compound, symmetry, system, measured, method, remark, result
Nb2O5, Cmmm, -, -, DFT (PBEsol), -, hole mass (harmonic mean over directions) 1.977 m_e
ordered Sn1.5Ge1.5P4, "R-3m, rhombohedral", -, -, DFT (PBE), -, volume 22.2 Å³/atom
Ta4ZrC5, "R-3m, rhombohedral", "-3% biaxial strain in the (0001) plane, other dimensions held", -, SevenNet-l3i5 (machine-learned potential), -, "energy relative to the unstrained cell 46.87 meV/atom; mean in-plane stress, positive in tension -23.02 GPa"
Al6Te3Se2S, -, sheet, -, PBE+D3(BJ), -, hole mass (harmonic mean over directions) 1.874 m_e
HfSi2C3, "P3m1, trigonal", -, -, DFT-LDA, -, hole mass (harmonic mean over directions) 0.585 m_e
BiTaI, "P3m1, trigonal", -, -, rev-vdW-DF2, -, density of states within about 0.2 eV of the Fermi level 0.741 states/eV per atom; mean Fermi velocity 3.912 10⁵ m/s
FeNa4O3, "Cc, monoclinic", -1% uniaxial strain along [001], -, r2SCAN meta-GGA, -, longest distance from Fe to its first shell of neighbours 1.885 Å; mean transverse strain 0.209 %
CoMnP, "Pnma, orthorhombic", -1% biaxial strain in the (100) plane, unstrained CoMnP (Pnma): saturation moment per atom 1 μB (approximate), DFT (PBEsol), -, magnetic moment 0.96 μB/atom
SiO2, P6222, +1.5% biaxial strain in the (10-10) plane, -, non-SCC DFTB (tight binding), -, "energy relative to the unstrained cell 3.934 meV/atom; mean in-plane stress, positive in tension 3.223 GPa"
6H-SiC, "P63mc, hexagonal", started as P63mc, "band gap 2.86 eV (6H, 298 K, indirect)", HSE06@PBE, -, calculated band gap 2.97 eV
Cr3Hf4N7, "C2/m, monoclinic", -, -, SevenNet-l3i5 (machine-learned potential), -, lowest optical phonon at the zone centre (negative if imaginary) -83.32 cm⁻¹
ordered GeZr0.5Ti0.5O3, "P4mm, tetragonal", -, -, HSE06 hybrid DFT, -, calculated band gap 2.34 eV
VPbO3, "Pm-3m, cubic", on the lattice of PbSbO3, -, PW91, -, magnetic moment 0.20 μB/atom
CuEu, "Pm-3m, cubic", -, -, PET-OMat-S (machine-learned potential), without LO-TO splitting, highest zone-center phonon 114 cm-1
TiSiC2, P-4m2, -, -, r2SCAN meta-GGA, -, electron effective mass 0.52 m_e
LiMnAsO4, Pnma, -, -, PBE+U, -, largest spin moment on one atom 4.640 μB
cubic perovskite AlLaO3, -, -, -, DFT (PBE), -, electron effective mass 0.57 m_e
Ga4Br7, "R-3m, rhombohedral", +1.5% biaxial strain in the (0001) plane, -, PET-MAD-S 1.6 (machine-learned potential), -, volume 33.1 Å³/atom
Al2GaLuO6, "R3, rhombohedral", -, -, revPBE+D3(BJ), without LO-TO splitting, highest zone-center phonon 704 cm-1
ordered PbSi0.5Ge1.5, "P3m1, trigonal", "+3% biaxial strain in the (0001) plane, other dimensions held", -, DFT (PBE), -, calculated band gap 0.00 eV
ordered In0.75Ga0.25Te, "P3m1, trigonal", -, -, DFT-LDA, -, calculated band gap 0.00 eV
HfZrS4, -, "sheet, +0.75% biaxial strain in its plane", -, HSE06 hybrid DFT, -, calculated band gap 2.03 eV
AlB2-type Al2Th, -, -, -, LDA+SOC, without LO-TO splitting, highest zone-center phonon 401 cm-1
Cr2MgO4, "Fd-3m, cubic", -, "volume 10.32 Å³/atom (293 K, diffraction)", PET-OMat-S (machine-learned potential), not the ground state, volume 10.9 Å³/atom
HfSiC2, "P3m1, trigonal", -, -, DFT (PBEsol), -, density 7.393 g/cm³; mean distance to the nearest neighbour 1.979 Å; lattice constant a 3.291 Å; lattice constant c 11.05 Å; mean distance from the Hf site to its 4 nearest neighbours 2.113 Å
Pt4ZrSr, "F-43m, cubic", +0.75% biaxial strain in the (110) plane, -, PET-MAD-S 1.6 (machine-learned potential), -, volume 18.6 Å³/atom
MoTiN, "F222, orthorhombic", -, -, DFT (PBEsol), -, calculated band gap 0.00 eV
ZnSO4, "F-43m, cubic", -, -, GW (G0W0 from PBE), -, calculated band gap 7.92 eV
ordered Mg0.5Zn0.5O, "Cm, monoclinic", Cm order with 44% unlike pairs, -, PBE+D3(BJ), doubtful: it includes the strain energy of another functional's geometry, formation energy -2.07 eV/atom
GeSiO3, Pm-3m, -, -, DFT (PBE), -, calculated smallest direct gap 2.519 eV
Re2Co2SrO7, "R32, rhombohedral", -, -, r2SCAN meta-GGA, -, magnetic moment 0.00 μB/atom
Zn2MgSe3, "P3m1, trigonal", -, -, SevenNet-l3i5 (machine-learned potential), without LO-TO splitting, highest zone-center phonon 306 cm-1